Within r2SCAN, SrB2ZrS3O3 [P1] is found to have a calculated smallest valence-to-conduction band gap at the same k-point of 2.731 eV.
tetragonal ordered In0.75Ga0.25As [P-4m2] (-0.75% (110) biaxial strain) was studied in r2SCAN, where its cell volume per atom equals 26.8 Å³/atom.
tetragonal Ag2ZnSiS4 [I-4] (+0.8% uniaxial deformation along [110]) was studied in HSE06, where its cell length a equals 5.743 Å, its lattice constant c equals 10.25 Å, its ρ_calc equals 4.298 g/cm^3, its mean nearest-neighbor separation equals 2.274 Å, its minimum first-shell coordination distance d_min of Ag equals 2.554 Å and its maximum first-shell Ag–neighbour separation r_max equals 2.617 Å. Measurements on unstrained Ag2ZnSiS4 (monoclinic, Pc) find a density of 4.366 g/cm³ (calculated from X-ray cell).
Within r2SCAN, triclinic Sn2Ta3SbO12 [P1] is found to have a direction-averaged hole mass m_h (harmonic mean) of 1.370 m0, a Γ-point frequency of the computational cell's topmost phonon branch of 916.3 cm-1 and an E_mix (ref. SnSb2O6 and SnTa2O6, both C2/c) of -11.95 meV per atom.
Within r2SCAN, hexagonal LaPt4Pd [P-6m2] is found to have a DOS within ~0.2 eV of E_F of 0.682 states/eV per atom, an orientationally averaged unscreened plasma frequency of 4.504 eV, an ω_p (basal plane) of 4.055 eV, a Drude plasma energy ħω_p along the c axis of 5.287 eV, a bulk resistivity × MFP, directional mean of 12.43 10⁻¹⁶ Ω m² and an ab-plane ρ × λ of 16.19 10⁻¹⁶ Ω m².
Within SCAN+rVV10, rhombohedral AlB6N4P3 [R3m] (remark: doubtful: it includes the strain energy of another functional's geometry) is found to have a heat of formation of -0.59 eV per atom.
15R-ZnS [R3m] (+3.6% uniaxial strain along [11-20]) was studied in PBEsol, where its static dielectric constant ε_0 equals 9.1. In experiments on unstrained ZnS (F-43m), the static permittivity is 8.9 (300 K, oscillator fit to infrared reflectivity).
Within PBEsol, Ba2N2Te [C2/m] is found to have a minimum optical phonon frequency ω_min at the Γ point (imaginary modes negative) of 71.84 cm-1.